Crystal; Space group; Case; measured; Theory; Remark; Result
MgGeCS; Pmm2; -; -; PBEsol; -; electron band mass 0.37 m_e
AlBN2; R3m; (0001) biaxial strain, ε = -2%; -; TPSS; -; electron band mass 0.42 m_e
LiCsH4SO5; Cm; (001) biaxial strain, ε = -3%; -; PET-OMat-S+D3(BJ) (machine-learned potential); -; "strain energy 3.693 meV atom⁻¹; average of the two in-plane principal stresses (tension taken as positive) -1.623 GPa"
AlAuSe2; P63/mmc; -; -; mBJ; -; calculated band gap E_g 1.8 eV
GaInS2; -; 2D slab; -; HSEsol; doubtful; conduction band minimum below the vacuum level 4.2 eV
SnCSiO6; P2; -; -; PBE; doubtful: it includes the strain energy of another functional's geometry; enthalpy of formation -1.6 eV atom⁻¹
YAgSTe; Pmm2; -2% biaxial strain in the (001) plane; -; r2SCAN; -; volume per atom 25 Å³ per atom
Na2FBr; Pmmn; -2.4% biaxial strain in (100), no Poisson relaxation; -; GLLB-SC; -; calculated smallest direct gap 7.060 eV
hcp Mg; -; at a pressure of 4 GPa; Mg (P63/mmc) at ambient pressure: volume 23.24 Å³/atom (diffraction); PBE; -; volume per atom 21 Å³ per atom
beta-Ge3N4; P63/m; initial symmetry P63/m; -; HSE06@PBE; -; calculated band gap E_g 3.6 eV
Al2SrSi2; P-3m1; -; -; r2SCAN; -; volume per atom 23 Å³ per atom
Ru4NbTaTi2; P4/mmm; -; -; LDA (VWN); doubtful; density of states N(E) averaged over approximately E_F ± 0.2 eV 0.880 states/eV per atom